With LDA, we obtain for CdMgSeTe in Pmm2, No. 25 a volume of 29.9 Å³/atom. As measured, AlSb (F-43m) has a volume of 28.86 Å³/atom (diffraction). Calculations on wurtzite AlSb in P63mc with MACE-MPA-0 (machine-learned potential) yield a volume of 29.9 Å³/atom. With GGA-PBEsol, we obtain for Fe8Ni3Pt in P-3m1, No. 164 a volume of 11.6 Å³/atom. Calculations on Al8SrZr in C2/m, No. 12 with PET-OMat-S (machine-learned potential) yield a volume of 20.2 Å³/atom. Calculations on AgAlCo in P3m1, No. 156 (+0.8% biaxial strain in the (0001) plane) with GGA-PBE yield a volume of 14.7 Å³/atom. With LDA, we obtain for CdPbSeTe in R3m, No. 160 (+1.6% uniaxial strain along [0001]) a volume of 26.9 Å³/atom. Calculations on aluminum niobate (AlNbO4) in P2_1/c, No. 14 (at 3 GPa) with MACE-MPA-0 (machine-learned potential) yield a volume of 9.5 Å³/atom. With PET-OMat-S (machine-learned potential), we obtain for TaWMo2P4 in Amm2 (-1% biaxial strain in the (001) plane) a volume of 14.7 Å³/atom. With r²SCAN, we obtain for AgTi2 in P6_3/mmc, No. 194 (remark: doubtful) a volume of 17.5 Å³/atom. Calculations on Co3GeRuSi3 in R3, No. 146 with GGA-PBEsol yield a volume of 11.5 Å³/atom. Measurements on unstrained S (Fddd) find a volume of 25.52 Å³/atom (diffraction). With PBE+D3(BJ), we obtain for S in P3221 (+3% uniaxial strain along [1-100]) a volume of 23.7 Å³/atom. Calculations on Ta3WC4 in P2/m with GGA-PBE yield a volume of 10.9 Å³/atom. Calculations on CoCu5Sn6 in R-3 (+3% biaxial strain in the (0001) plane) with SevenNet-l3i5 (machine-learned potential) yield a volume of 19.4 Å³/atom. Experimentally, LiTaO3 (R3c) has a volume of 10.57 Å³/atom (293 K, diffraction). With revPBE, we obtain for ilmenite-type lithium tantalate in R-3, No. 148 a volume of 11.9 Å³/atom. Calculations on Ge2Si in P3m1, No. 156 with GGA-PBEsol yield a volume of 21.9 Å³/atom. Experimentally, AlN (P63mc) has a volume of 10.43 Å³/atom (diffraction). With PET-MAD-S 1.6 (machine-learned potential), we obtain for aluminum nitride (AlN) in Fm-3m, No. 225 a volume of 8.2 Å³/atom. With GGA-PBEsol, we obtain for Au3CuSn4 in P-3m1, No. 164 (+0.8% uniaxial strain along [1-100]) a volume of 21.5 Å³/atom. With SevenNet-l3i5 (machine-learned potential), we obtain for Ba2O6SnTi in Fm-3m, No. 225 a volume of 13.9 Å³/atom. In experiments on unstrained TiSi2 (Fddd), the volume is 14.14 Å³/atom (diffraction). Calculations on C54-titanium disilicide (+1% biaxial strain in the (001) plane) with LDA yield a volume of 13.8 Å³/atom. Calculations on N2OSiTi in P2_1, No. 4 (+1.5% biaxial strain in the (001) plane) with LDA yield a volume of 14.0 Å³/atom. Measurements on SiO2 (P3221) at ambient pressure find a volume of 12.55 Å³/atom (diffraction). With BKS (force field), we obtain for low quartz (silica) (at 3 GPa) a volume of 11.9 Å³/atom. With r²SCAN, we obtain for F6LuSc in P2/m, No. 10 a volume of 12.9 Å³/atom. Experiment gives BiTe (P-3m1) a volume of 33.89 Å³/atom (diffraction). With GGA-PBEsol, we obtain for bismuth monotelluride (BiTe) in R-3m, No. 166 a volume of 31.9 Å³/atom. Calculations on Mg3O4Zn in R-3m, No. 166 (+1% uniaxial strain along [11-20]) with rigid-ion Morse (force field) yield a volume of 9.5 Å³/atom.